First-principles data

compound, symmetry, system, functional, remark, result, lab value
ZrTa2MoSi2, Cm, -, MACE-MPA-0 (machine-learned potential), -, cell volume per atom 16.3 Å3/atom, -
Li3AgCl4, R3m, -, DFT (PBEsol), -, lowest ω_opt(Γ) (< 0 if imaginary) 23.18 cm-1; average ε∞ 2.875; orientationally averaged refractive index in the long-wavelength limit 1.696; ne − no -0.008, -
Rb2AgInCl6 double perovskite, -, -, r2SCAN meta-GGA, -, "D_calc 3.566 g/cm^3; mean NN distance 2.772 Å; lattice parameter along the a axis 10.41 Å; ⟨dNN⟩ (In site, 6-fold coordination) 2.525 Å", -
InTaO4, C2/m, +0.75% uniaxial strain parallel to [010], DFT (PBEsol), -, ε(0) 15.8, -
TaNi6Sn, P4/mmm, -1% equibiaxial strain in (110), EV93, -, N(E) within ~0.2 eV of EF 0.557 states/eV per atom, -
GaAl2P2As, P3m1, "+2% uniaxial strain along [11-20], other dimensions held", ωB97X, -, calculated lowest direct bandgap 6.824 eV, -
PtSnTe3S, P3m1, -, DFT-LDA, doubtful: it relaxed to a cell whose proportions differ from the given one's by over 8%, N(E) within ~0.2 eV of EF 0.457 states/eV per atom, -
ZnN6, C2, -0.8% equibiaxial strain in (001), r2SCAN meta-GGA, -, strain energy per atom 0.285 meV per atom; mean in-plane stress σ∥ (positive = tensile) -0.404 GPa, -
RuSi, Immm, -, HISS, -, cell volume per atom 12.9 Å3/atom, -
chalcopyrite AgAlSe2, I-42d, -, r2SCAN meta-GGA, -, calculated bandgap 1.78 eV, band gap = 2.55 eV (chalcopyrite)
Al3PO7, R3m, -, DFT-LDA, -, cell volume per atom 9.9 Å3/atom, -
FrCsAgGaCl6, F-43m, -, PET-MAD-S 1.6 (machine-learned potential), -, lowest ω_opt(Γ) (< 0 if imaginary) 53.94 cm-1, -
TaTiCN, Pmm2, -, RPA@r2SCAN, -, formation enthalpy -0.72 eV atom⁻¹, -
Ta2GaC MAX phase, P63/mmc, -2.4% biaxial strain in the (0001) plane, HSE06 hybrid DFT, without LO-TO splitting, highest-frequency Γ mode without LO–TO splitting 718 cm-1, -
PtTeF2, P2_1/m, -, evGW@r2SCAN, -, calculated lowest direct bandgap 2.463 eV, -
W4ZnGeC2, P-6m2, -, r2SCAN meta-GGA, -, ρ(300 K) 39.5 uOhm cm, -
B2NP, I-42d, "(001) in-plane biaxial strain of -3.6%, no out-of-plane cell relaxation", HSE06 hybrid DFT, -, calculated lowest direct bandgap 3.737 eV, -
CsNaO2Cl, Cm, -, r2SCAN meta-GGA, -, calculated bandgap 0.00 eV, -
Ag6As2O6SeS, R3, -, HSE06 hybrid DFT, -, calculated bandgap 1.49 eV, -
Ti2RuZn, P4/mmm, +2% uniaxial strain along [001], rev-vdW-DF2, -, "N(E) within ~0.2 eV of EF 0.474 states/eV per atom; average electron speed at the Fermi level 3.070 10⁵ m/s; strain energy per atom 1.947 meV per atom; σ (uniaxial, tension positive) 2.107 GPa", -
ordered Cd0.5Hg0.5Se0.25S0.75, C2, -, r2SCAN meta-GGA, -, calculated lowest direct bandgap 0.509 eV, -
Y2Se2Te, Immm, -, DFT (PBEsol), -, orientationally averaged refractive index in the long-wavelength limit 2.867, -
ordered In0.5Ga0.5P0.5Sb0.5, P3m1, -, DFT (PBEsol), without LO-TO splitting, highest-frequency Γ mode without LO–TO splitting 304 cm-1, -
CsRb2P, Fm-3m, at the lattice parameters of CsRb2As, PET-OMat-S (machine-learned potential), without LO-TO splitting, highest-frequency Γ mode without LO–TO splitting 83 cm-1, -
LaLuO3, Pnma, "+2% uniaxial strain along [100], other dimensions held", HSEsol, -, calculated bandgap 6.13 eV, "LaLuO3 (Pnma): optical gap = 5.6 eV (at an unstated temperature, on a single crystal)"
ordered WNbSi3.5Ge0.5, I4mm, -, MS-PBEl, -, formation enthalpy -0.32 eV atom⁻¹, -
TaMo2CN2, Cm, -, PET-OMat-S (machine-learned potential), -, cell volume per atom 10.5 Å3/atom, -
Al2S2Se, Immm, -, DFT (PBEsol), -, transverse sound velocity vt of the polycrystalline aggregate 3.724 km/s; elastic Debye temperature θD 459.3 K, -
ScZrTaO6, P4_2nm, "(001) in-plane biaxial strain of +2.4%, no out-of-plane cell relaxation", r2SCAN meta-GGA, -, mean in-plane stress σ∥ (positive = tensile) 9.615 GPa, -
RhCuTe4, P2/m, +0.8% uniaxial strain parallel to [100], HSE06 hybrid DFT, -, N(E) within ~0.2 eV of EF 0.218 states/eV per atom, -
La2ScAg, P4mm, -, DFT (PBEsol), -, elastic Debye temperature θD 199.0 K, -
GaAl2Sb3, I-4m2, pressurized to 1 GPa, DFT (PBEsol), -, cell volume per atom 28.6 Å3/atom, -